First-principles data

1. KNaMn2O4 (space group Pm, #6): r2SCAN+U+rVV10 E_form -2.0 eV atom⁻¹
2. CsCuHfS3 (space group Cmcm): DFT-HSE06 calculated bandgap 1.7 eV [experiment: band gap = 1.7 eV (powder, diffuse reflectance)]
3. rhombohedral EuOF: DFT-r2SCAN (remark: the magnetic order is undecided) magnetic moment 0.0 Bohr magnetons per atom
4. SrZn2N2 (space group P-3m1, #164): HSEsol calculated direct band gap 1.76 eV, ρ_calc 6.28 g/cc, E_hull (compound itself excluded from the hull) -28 meV/atom [experiment: band gap = 1.6 eV (powder)]
5. Fe2V4O13 (space group P4/mmm, #123): r2SCAN+U largest atom-resolved magnetic moment 3.66 Bohr magnetons, spontaneous magnetization 0.00 T, energy gain of the FM state over the most stable alternative spin configuration -197 meV per magnetic atom
6. (Cl2O)2(Br2) (space group C2/m): r2SCAN+D4 E_form 0.1 eV atom⁻¹
7. Sm2MnMoO6 (space group P21/c, #14): r2SCAN+U (remark: 4f moments left out; the magnetic order is undecided) largest atom-resolved magnetic moment 4.16 Bohr magnetons, spontaneous magnetization 0.00 T, energy gain of the FM state over the most stable alternative spin configuration -18 meV per magnetic atom
8. CdHfF6 (space group R-3, #148): r2SCAN+U mean atomic volume 17 Å3/atom